Simulation summary

Task: estimate the SCAN result for jeppeite (K2Ti6O13).
Answer: calculated lowest direct bandgap 3.38 eV
In experiments on it, the band gap is 3.5 eV (powder).

Q: What does r2SCAN+D3 give for filled skutterudite CeFe4P12?
A: The calculated lowest direct bandgap is 0.64 eV.
As measured, it has a band gap of 0.15 eV (optical spectroscopy).

Task: estimate the B3LYP result for monoclinic K3Ta2AsS11 in Cc (r2SCAN-optimized structure) (remark: it relaxed far from the starting structure).
Answer: calculated lowest direct bandgap 3.27 eV
As measured, it has an optical gap of 2.21 eV (powder, electronic absorption spectroscopy).

Q: What does r2SCANh give for fluorite UO2 (lattice parameters and atomic positions from r2SCAN+U)?
A: The calculated lowest direct bandgap is 1.80 eV.
In experiments on UO2 (Fm-3m), the band gap is 2.1 eV.

Q: What does G0W0@HSE06 give for calcite-type FeBO3 in R-3c (on the r2SCAN+U structure)?
A: The calculated lowest direct bandgap is 4.87 eV.

Q: What does mBJ give for berndtite (SnS2) in P-3m1 (at the r2SCAN+rVV10 geometry)?
A: The calculated lowest direct bandgap is 2.58 eV.
When it is measured, the smallest direct gap is 2.88 eV (optical measurement).

Q: What does BLYP give for tetragonal Sr2ZnSn2OS6 in P-421m?
A: The calculated lowest direct bandgap is 1.74 eV.
In experiments on it, the band gap is 3.52 eV.

Task: estimate the DD-r2SCANH with spin-orbit coupling result for cubic LiCu3TiS4 in P-43m (r2SCAN-optimized structure).
Answer: calculated lowest direct bandgap 3.23 eV

Q: What does revPBE+D3 give for orthorhombic Cs2CdGe3Se8 in P212121?
A: The calculated lowest direct bandgap is 1.45 eV.
When it is measured, the band gap is 2.49 eV (orthorhombic).

Task: estimate the LAK result for orthorhombic Na2ZnSn2S6 in Fdd2 (at the r2SCAN+rVV10 geometry).
Answer: calculated lowest direct bandgap 2.55 eV
Experimentally, it has a band gap of 2.71 eV (orthorhombic).

Q: What does r2SCAN give for monoclinic Na2CdGe2S6 in Cc?
A: The calculated lowest direct bandgap is 2.80 eV.

Q: What does HISS give for tetragonal BaCuSF in P4/nmm (r2SCAN-optimized structure)?
A: The calculated lowest direct bandgap is 3.21 eV.
When it is measured, the band gap is 3.2 eV (298 K, bulk sample, undoped).

Q: What does r2SCAN0 give for monoclinic BaGa4Se7 in Pc (at the r2SCAN+rVV10 geometry)?
A: The calculated lowest direct bandgap is 3.55 eV.
As measured, BaGa4Se7 (Pc) has a band gap of 2.64 eV.

Task: estimate the vdW-DF3-opt2 result for BaSO4 in Pnma.
Answer: calculated lowest direct bandgap 6.21 eV

Q: What does vdW-DF-cx give for zincblende AlSb?
A: The calculated lowest direct bandgap is 1.50 eV.
Experimentally, AlSb (F-43m) has a smallest direct gap of 2.3 eV (zincblende, 295 K, critical point E0, electroreflectance).

Q: What does r2SCANh give for orthorhombic YFeO3 in Pnma (lattice parameters and atomic positions from r2SCAN+U)?
A: The calculated lowest direct bandgap is 3.10 eV.
When YFeO3 (Pnma) is measured, the band gap is 2.6 eV (n-type).

Q: What does r2SCAN give for rhombohedral KBO2 in R-3c?
A: The calculated lowest direct bandgap is 4.80 eV.

Task: estimate the DD-r2SCANH with spin-orbit coupling result for chalcopyrite LiGaTe2 in I-42d (at the r2SCAN+rVV10 geometry).
Answer: calculated lowest direct bandgap 2.75 eV
As measured, it has a band gap of 2.41 eV (chalcopyrite, single crystal, 298 K).

Task: estimate the G0W0@HSE06 result for trigonal SrBi2O6 in P-31m (r2SCAN-optimized structure).
Answer: calculated lowest direct bandgap 3.78 eV

Q: What does MS2 give for orthorhombic Cs2ZnGe3Se8 in P212121?
A: The calculated lowest direct bandgap is 1.89 eV.
In experiments on it, the band gap is 2.31 eV (orthorhombic).

Task: estimate the r2SCAN+D3 result for monoclinic InNbO4 in P2/c.
Answer: calculated lowest direct bandgap 3.91 eV

Q: What does PBE0 give for Li2In2SiS6 in Cc (on the r2SCAN structure)?
A: The calculated lowest direct bandgap is 3.96 eV.
In the lab, it shows a band gap of 3.61 eV.

Q: What does LC-ωPBE give for ferroelectric SrBi2Nb2O9 (r2SCAN-optimized structure)?
A: The calculated lowest direct bandgap is 8.73 eV.
In the lab, it shows a band gap of 3.43 eV (powder, UV-visible absorption edge).

Task: estimate the HSEsol result for β-MnS in F-43m.
Answer: calculated lowest direct bandgap 3.30 eV